Simulation summary

[r²SCAN+rVV10] ordered LuI1.5Cl1.5 in R3: calculated density = 3.79 g/cm³, cohesion energy = 4.21 eV per atom
[r2SCAN meta-GGA] beryllium aluminum boride BeAlB2 in P6mm: calculated density = 2.41 g/cm³, cohesion energy = 4.82 eV per atom, total density of states (TDOS) at E_F = 0.157 per eV per atom
[r2SCAN meta-GGA] barium cobalt oxide Ba4CoO5 in Pmmm: V/N = 19 Å³ per atom
[DFT (PBE)] Cs2NaLaH6 in Fm-3m: elastic shear modulus = 9.5 GPa, Young's modulus = 23 GPa
[r2SCAN meta-GGA] FeRhPdSn in I-4m2: maximum on-site magnetic moment = 3.23 μ_B, saturation magnetisation μ_0M_s = 0.67 T, unsigned degree of spin polarisation at E_F = 36 %, ferromagnetic stabilization energy relative to the lowest competing magnetic order = 17.1 meV per magnetic atom
[DFT (PBE)] GaITe in P21/c: V/N = 41 Å³ per atom
[r2SCAN meta-GGA] intermetallic BaPt4Ga in Cmmm: V/N = 19 Å³ per atom
[r2SCAN meta-GGA] Y3Ta2N6 in I4/mmm: E_f = -1.6 eV per atom
[r2SCAN meta-GGA] nickel ruthenium selenide Ni2RuSe6 in Pbca: E_f = -0.4 eV per atom
[r2SCAN meta-GGA] potassium gold molybdenum sulfide KAuMoS4 in I-4: E_f = -0.7 eV per atom
[r²SCAN+U] F3Li3Ni2O2 in I4/mmm: V/N = 9 Å³ per atom
[PBEsol+U+V (U and V by linear response)] magnesium nickel cobalt oxide Mg2NiCo2O5 in P-1, element: Co: PBEsol+U+V max. site moment = 2.62 μ_B
[r²SCAN+U] La2CrVO6 in C2/m: calculated density = 6.62 g/cm³, energy relative to competing phases = 4 meV atom⁻¹
[r2SCAN meta-GGA] lithium mercury sulfide Li10Hg2S7 in Fmm2: E_f = -1.2 eV per atom
[the Hubbard-I limit (on PBEsol, with multiplets scaled to measurement)] ClO4P2Yb in Pmmm: valence-band-to-4f charge-transfer energy = 2.3 eV, Hubbard-I lanthanide valency = 3
[r²SCAN+U] MnCrTeO6 in Pc: calculated band gap = 0.9 eV
[DD-r²SCANH with spin-orbit coupling] FO7Ta3 in Cmmm: lowest direct band-to-band transition energy minus band gap in DD-r2SCANH = 0.00 eV
[r2SCAN meta-GGA] intermetallic ScHf2Hg2 in I4/mmm: maximum on-site magnetic moment = 0.21 μ_B, saturation magnetisation μ_0M_s = 0.03 T, unsigned degree of spin polarisation at E_F = 37 %, ferromagnetic stabilization energy relative to the lowest competing magnetic order = 0.0 meV per magnetic atom
[r²SCAN+rVV10] K2Ba4S5 in P-3m1: net magnetic moment μ = 0.0 μ_B/atom
[HSEsol] RaSrI4 in P212121: calculated direct band gap = 4.67 eV, calculated band gap with SOC = 4.35 eV, calculated density = 5.10 g/cm³, energy relative to competing phases = 27 meV atom⁻¹
[r²SCAN+rVV10] intermetallic Rb3CuPb4 in Pmmn: elastic shear modulus = 7.9 GPa, Young's modulus = 20.2 GPa
[r2SCAN meta-GGA] BaCuAuH in P3m1: net magnetic moment μ = 0.0 μ_B/atom
[r²SCAN+rVV10] ferric chloride (FeCl3) in P63/mcm: V/N = 24 Å³ per atom [experimental value: FeCl3 (R-3): volume 23.04 Å³/atom (diffraction)]
[r2SCAN meta-GGA] La2Ti2Ge2O11 in Cm: calculated density = 5.83 g/cm³, energy relative to competing phases = 55 meV atom⁻¹, cohesion energy = 6.25 eV per atom
[r2SCAN meta-GGA] RaMn2ThO6 in Pmc21: V/N = 13 Å³ per atom
[r2SCAN meta-GGA] intermetallic Hf2Re3Ir in P63/mmc: E_f = -0.5 eV per atom
[r2SCAN meta-GGA] actinium magnesium titanium oxide Ac2MgTiO6 in R-3: calculated density = 8.14 g/cm³, energy relative to competing phases = -58 meV atom⁻¹, cohesion energy = 6.61 eV per atom
[r2SCAN meta-GGA] CrIrSbO6 in P-421m: E_f = -1.6 eV per atom
[the RPA on formation and cohesion (on PBEsol's orbitals)] Li9Sn2Si in Pm (remark: from white Sn): RPA energy of formation ΔE_f = -0.37 eV per atom
[r2SCAN meta-GGA] AsCs2O6V in P21/m: V/N = 19 Å³ per atom
[r²SCAN+U] BaFeSi2O6 in I4/m: maximum on-site magnetic moment = 3.44 μ_B, saturation magnetisation μ_0M_s = 0.00 T, ferromagnetic stabilization energy relative to the lowest competing magnetic order = -15 meV per magnetic atom
[r²SCAN+rVV10] calcium silver iodide CaAgI3 in P-3m1: V/N = 37 Å³ per atom